r²SCAN+rVV10 predicts that hexagonal Sc5Sn3 in P63/mcm has an atomic volume of 23.2 A^3/atom. In the lab, Sc5Sn3 (P63/mcm) shows a volume of 22.85 Å³/atom (diffraction). r²SCAN+D3 gives C14 TaMn2 an atomic volume of 14.0 A^3/atom. In the lab, TaMn2 (P63/mmc) shows a volume of 13.26 Å³/atom (diffraction). PBE0 gives Magnéli phase Ti4O7 an atomic volume of 10.7 A^3/atom. In experiments on it, the volume is 10.57 Å³/atom (diffraction). revTPSS gives B3 BeSe an atomic volume of 17.2 A^3/atom. r²SCANh gives Heusler Pd2MnSn an atomic volume of 16.4 A^3/atom. In experiments on Pd2MnSn (Fm-3m), the volume is 16.25 Å³/atom (diffraction). DFT-HSE06 predicts that monoclinic ICl in P21/c (remark: it relaxed far from the starting structure) has an atomic volume of 45.5 A^3/atom. Experimentally, it has a volume of 35.72 Å³/atom (diffraction). revPBE+D3 predicts that CsCl-type YAu has an atomic volume of 22.2 A^3/atom. Experiment gives YAu (Pm-3m) a volume of 22.54 Å³/atom (diffraction). DFT-PBE predicts that MnB4 in P21/c has an atomic volume of 7.2 A^3/atom. As measured, MnB4 (C2/m) has a volume of 7.33 Å³/atom (diffraction). vdW-DF-cx predicts that monoclinic TiCl4 in P21/c has an atomic volume of 32.1 A^3/atom. Experiment gives it a volume of 29.62 Å³/atom (150 K, diffraction). PET-OMATPES (a learned potential that was trained on r²SCAN), at its own relaxed structure and not DFT's gives B20 PtAl in P213 an atomic volume of 14.5 A^3/atom. AM05 gives hexagonal Cr2GaC in P63/mmc an atomic volume of 10.7 A^3/atom. DFT-r2SCAN predicts that orthorhombic Cs2CrO4 in Pnma has an atomic volume of 21.3 A^3/atom. As measured, it has a volume of 20.71 Å³/atom (diffraction). BEEF-vdW predicts that D88 Zr5Si3 has an atomic volume of 19.3 A^3/atom. When it is measured, the volume is 18.71 Å³/atom (diffraction). rev-vdW-DF2 gives B19 TiPt in Pmma an atomic volume of 15.4 A^3/atom. As measured, TiPt (Pm-3m) has a volume of 16.26 Å³/atom (diffraction). rev-vdW-DF2 predicts that orthorhombic Na2Ga2GeS6 in Fdd2 has an atomic volume of 23.6 A^3/atom. When it is measured, the volume is 23.31 Å³/atom (293 K, diffraction). DFT-PBE gives Ba8Sn4S15 in Pca21 an atomic volume of 29.9 A^3/atom.